Computed values

Formula  Symmetry  System  experiment  Method  Calculated min. direct gap [eV]
zinc blende aluminum monophosphide  F-43m, No. 216  -2% biaxial strain parallel to (001)  unstrained AlP (F-43m): smallest direct gap 3.62 eV  PBE  3.348
Na4BrCl3  Pm-3m, No. 221  -  -  HSE06@PBE  6.132
Ga2AlN3 (gallium aluminum nitride)  P3m1, No. 156  applied [1-100]–[0001] shear of +4.5%  Ga2AlN3 (alloy, P63mc): band gap 4.09 eV (film, photoluminescence peak)  WC  2.095
cuprite red copper oxide  -  -  band gap 2.12 eV (300 K)  PBEsol  0.550
Hf2Zr3O10 (hafnium zirconium oxide)  R-3m, No. 166  -  -  PBEsol  3.632
SrTiO2Se  Pmm2  -  -  PBE  1.162
MgCdZnTe3 (magnesium cadmium zinc telluride)  P3m1, No. 156  -  -  GW (G0W0@PBE)  1.908
InAlSb2 (indium aluminum antimonide)  R3m, No. 160  -  -  PBE0@PBE  1.706
cubic perovskite lead metastannate  -  -  PbSnO3 (Fd-3m): band gap 2.8 eV (powder, UV-vis diffuse reflectance)  PBE  2.114
SiGe5N8  Pm, No. 6  -  -  r2SCAN+D3(BJ)  2.817
Bi2PCl2I  -  2D slab  -  HSE06  1.941
4H-zinc monosulfide  P63mc, No. 186  -0.8% biaxial strain parallel to (0001)  unstrained ZnS (4H, P63mc): band gap 3.85 eV  RPBE  2.437
low cristobalite (silicon(IV) oxide)  -  applied [001]–[100] shear of +4.5%  unstrained SiO2 (P42/mnm): optical gap 8.75 eV (single crystal, 290 K, optical absorption threshold)  AM05  5.780
MgCdZnS3 (magnesium cadmium zinc sulfide)  P3m1, No. 156  -  -  GLLB-SC  3.075
MgZn2O3 (magnesium zinc oxide)  P3m1, No. 156  +2.25% equibiaxial strain in (0001), other strain components zero  MgZn2O3 (alloy, P63mc): band gap 3.99 eV (film, optical transmission)  PBE0@PBE  3.512
AgLiS (silver lithium sulfide)  Cmcm, No. 63  +1% biaxial strain parallel to (010)  -  HSE06@PBE  2.923